First-principles data

crystal, space group, case, theory, remark, formation enthalpy [eV atom⁻¹], observed
orthorhombic Zr₂Ti₂IrCu, Pmm2, (2+2) SL, r2SCAN+SOC, -, -0.37, -
D022 NbAl₃, I4/mmm, -, PBEsol, -, -0.43, -
tetragonal MoWIrCo, P4/mmm, (1+1) SL, r2SCAN+rVV10, doubtful: it includes the strain energy of another functional's geometry, -0.06, -
trigonal CVMo, P3m1, (3+3) SL, PET-MAD-S 1.6 (machine-learned potential), -, -0.34, -
tetragonal Mo2B, I4/mcm, -, PET-OMAD-S (machine-learned potential), -, -0.35, formation enthalpy = -25.5 kcal/mol (298 K)
tetragonal Hf₂Ni₈AgHg, P4̄m2, (1+1) SL, PBEsol, -, -0.38, -
HfBiSb, P4/nmm, 1 + 1 superlattice, r2SCAN, -, -0.19, -
orthorhombic Pb₃SnSe₄, Pmm2, -, WC, -, -0.58, -
NbAs2, C2/m, -, TM, -, -0.65, -
orthorhombic HfZr₂AlN, Cmcm, -, HSE06, -, -1.06, -
BaSbO3, C2/m, -, SCAN, doubtful: it includes the strain energy of another functional's geometry, -2.27, -
Heusler FeCo2Ge, Fm-3m, -, r2SCAN, -, -0.22, "formation enthalpy = -46 kJ/mol (give or take 0.022, at 298 K, by direct synthesis calorimetry)"